Computed values

Crystal; Space group; Theory; Remark; Volume per atom [Å3/atom]; measured
CsH2PO4 (cesium dihydrogen phosphate); P21/m, #11; B3LYP; -; 15.6; volume = 14.67 Å³/atom (diffraction)
KOH (potassium hydroxide); P21/c, #14; BEEF-vdW; -; 15.8; volume = 14.04 Å³/atom (diffraction)
CaMgSi (calcium magnesium silicide); Pnma, #62; MS2; -; 22.6; volume = 22.93 Å³/atom (296 K, diffraction)
Na2Zn3(SeO3)4; C2/c; optB88-vdW; -; 14.3; volume = 14.16 Å³/atom (293 K, diffraction)
Li3Al2; R-3m; AM05; -; 15.9; -
Tl4Nb2S11; P-1; BLYP; it relaxed far from the starting structure; 32.8; volume = 25.44 Å³/atom (diffraction)
Na2In2GeS6; Cc; r2SCAN0; -; 25.5; volume = 25.07 Å³/atom (293 K, diffraction)
Ag2WO4 (silver(I) tungstate); Pnn2, #34; LAK; -; 14.5; -
antifluorite Mg2Sn; Fm-3m; BEEF-vdW; -; 26.9; volume = 25.73 Å³/atom (diffraction)
rock-salt lanthanum monoselenide; -; DFT-HSE06; -; 28.0; volume = 27.82 Å³/atom (diffraction)
stage-1 rubidium graphite; -; PBE+D3; -; 13.3; -
rock-salt titanium carbide; -; r2SCAN+D4; -; 10.1; volume = 10.13 Å³/atom (diffraction)
rock-salt potassium hydride; -; PBE0; -; 22.8; volume = 23.15 Å³/atom (diffraction)
Bi2I4O13; P212121, #19; rev-vdW-DF2; -; 15.7; volume = 15.62 Å³/atom (163 K, diffraction)
Tl3TaS4; I-43m, #217; r2SCAN+D3; -; 28.2; volume = 28.20 Å³/atom (diffraction)
NiSO4; Cmcm; revTPSS; -; 10.8; volume = 10.68 Å³/atom (diffraction)